formula	space group	measured	functional	remark	result
ErS2	I4/mcm, no. 140	-	HSE06	4f levels left out	calculated band gap 0.00 eV
K2MnP	P4/nmm	-	r2SCAN	-	atomic volume 38.4 Å3/atom
Tm2Ni8Be9	R-3m, no. 166	-	PBE	4f moments left out	net magnetization 0.00 μB/atom
Lu3Hf4Nb3O20	P-1, no. 2	-	r2SCANh	-	atomic volume 11.7 Å3/atom
Ba2Sb2Se5	P-3m1, no. 164	-	r2SCAN+rVV10	-	net magnetization 0.00 μB/atom
RbCd4S4Br	P3m1, no. 156	-	r2SCAN	-	density 4.47 g/cm^3; energy above the convex hull of competing phases 64 meV atom⁻¹; cohesion energy 2.79 eV per atom
LuOCl	Pmmn	LuOCl (phase not stated): formation enthalpy -227 kcal/mol, or -3.28 eV/atom (298 K)	HSE06+D3	-	E_form -3.25 eV per atom
Sc2RuIn	P4/mmm, no. 123	-	PBE	-	E_form -0.58 eV per atom
CsCrVCl6	P3m1	-	r2SCAN+U	-	E_form -1.70 eV per atom
nickelic oxide	R-3, no. 148	-	r2SCAN+U	-	net magnetization 0.40 μB/atom
PtBrCl	P-1, no. 2	-	r2SCAN+rVV10	-	density 6.84 g/cm^3; energy above the convex hull of competing phases 61 meV atom⁻¹; cohesion energy 3.36 eV per atom
lead(II) selenite	P4_1, no. 76	PbSeO3 (P21/m): volume 16.00 Å³/atom (diffraction)	r2SCAN	-	atomic volume 16.2 Å3/atom
Cs10Cu5O8	I4/m, no. 87	-	r2SCAN	the magnetic order is undecided	maximum local magnetic moment 0.60 Bohr magnetons; magnetization 0.02 T; energy change from FM to the most stable non-FM ordering 0.0 meV per magnetic atom
GeSbH4Cl3	P1, no. 1	-	r2SCAN+D4	-	E_form -0.41 eV per atom
D019 VCo3	P6_3/mmc, no. 194	VCo3 (P6/mmm): volume 11.21 Å³/atom (diffraction)	r2SCAN	-	atomic volume 10.9 Å3/atom
lanthanum sulfobromide	P2_1/c, no. 14	-	r2SCAN+rVV10	-	net magnetization 0.00 μB/atom